First-principles data

Q: What does PET-OMat-S (machine-learned potential) give for La2CoRuO6 [P21/c]?
A: The atomic volume is 12.7 A^3/atom.

Task: estimate the SevenNet-0 (machine-learned potential) result for HfSnO4 [P-4m2].
Answer: atomic volume 11.7 A^3/atom

Q: What does MACE-MPA-0 (machine-learned potential) give for trigonal Ga3Sc2AlP5N [P31m]?
A: The atomic volume is 20.6 A^3/atom.

Q: What does PBE+D3(BJ) give for monoclinic TaMoAs2I2 [Cm]?
A: The atomic volume is 22.4 A^3/atom.

Task: estimate the GGA-PBEsol result for hexagonal LaNi4Al [P-6m2].
Answer: atomic volume 14.5 A^3/atom

Q: What does MACE-MPA-0+D3(BJ) (machine-learned potential) give for Mg3CdO4 [P-43m]?
A: The atomic volume is 12.9 A^3/atom.

Task: estimate the GGA-PBEsol result for monoclinic LaYCo4Au4As4 [Pm].
Answer: atomic volume 16.7 A^3/atom

Task: estimate the LDA result for α-SnO.
Answer: atomic volume 16.7 A^3/atom
Measurements on it find a volume of 17.46 Å³/atom (diffraction).

Q: What does GGA-PBE give for MgZn3Si4N8 [P1]?
A: The atomic volume is 10.6 A^3/atom.

Q: What does MACE-MPA-0 (machine-learned potential) give for tetragonal TiNbRu2 [P4/mmm]?
A: The atomic volume is 15.3 A^3/atom.

Q: What does vdW-DF give for tetragonal ordered Hf0.25Zr0.75O2 [P-42m]?
A: The atomic volume is 11.9 A^3/atom.

Task: estimate the GGA-PBE result for orthorhombic TiNbB2 [Pmn21].
Answer: atomic volume 11.1 A^3/atom

Q: What does GGA-PBEsol give for rhombohedral TaGe2Sb [R3m]?
A: The atomic volume is 20.2 A^3/atom.

Task: estimate the SevenNet-0 (machine-learned potential) result for Pb3Zr2TiO9 [P3m1].
Answer: atomic volume 14.4 A^3/atom

Task: estimate the PBE+D3(BJ) result for Bi2Sb2STeSe4 [Pm].
Answer: atomic volume 27.8 A^3/atom

Q: What does GGA-PBEsol give for Cs12O2Br5Cl3 [R32]?
A: The atomic volume is 39.9 A^3/atom.

Q: What does GGA-PBE give for orthorhombic Ti2CSi [Pmn21]?
A: The atomic volume is 12.4 A^3/atom.

Task: estimate the PET-MAD-S 1.6 (machine-learned potential) result for monoclinic In2Ga3BAl2P8 [Pm].
Answer: atomic volume 20.4 A^3/atom

Task: estimate the PET-OMat-S (machine-learned potential) result for CoNiSi4 [C2/m].
Answer: atomic volume 12.9 A^3/atom

Task: estimate the r2SCAN+rVV10 result for monoclinic ordered Sn0.375Ge0.625S0.5Se0.5 [Pm].
Answer: atomic volume 23.7 A^3/atom

Task: estimate the GGA-PBE result for tetragonal ordered Sc0.5In0.5N [P4/mmm].
Answer: atomic volume 12.3 A^3/atom

Q: What does r²SCAN give for orthorhombic Pb3ZrHf2O9 [Amm2]?
A: The atomic volume is 14.4 A^3/atom.

Q: What does GGA-PBE give for tetragonal TaSiC2 [P-4m2]?
A: The atomic volume is 12.5 A^3/atom.

Task: estimate the GGA-PBE result for tetragonal ordered LiI0.5Cl0.5 [P4/mmm].
Answer: atomic volume 22.7 A^3/atom

Q: What does MACE-MPA-0 (machine-learned potential) give for orthorhombic MgFeF4 [Cmmm]?
A: The atomic volume is 12.3 A^3/atom.

Q: What does GGA-PBE give for V6GeSi [Pm-3]?
A: The atomic volume is 13.2 A^3/atom.

Q: What does SevenNet-l3i5 (machine-learned potential) give for rhombohedral AuInSn [R-3m]?
A: The atomic volume is 25.5 A^3/atom.

Q: What does GGA-PBE give for 2H-SiC [P63mc]?
A: The atomic volume is 10.5 A^3/atom.
Experiment gives it a volume of 10.34 Å³/atom (diffraction).

Q: What does vdW-DF-cx give for trigonal PtOSe [P3m1]?
A: The atomic volume is 14.9 A^3/atom.

Task: estimate the GGA-PBEsol result for cubic InN.
Answer: atomic volume 15.5 A^3/atom
Experimentally, InN (P63mc) has a volume of 15.39 Å³/atom (diffraction).

Q: What does GGA-PBE give for BaS2 [C2/c]?
A: The atomic volume is 30.2 A^3/atom.
When it is measured, the volume is 29.04 Å³/atom (diffraction).

Q: What does GGA-PBE give for trigonal TaMoCN [P3m1]?
A: The atomic volume is 10.8 A^3/atom.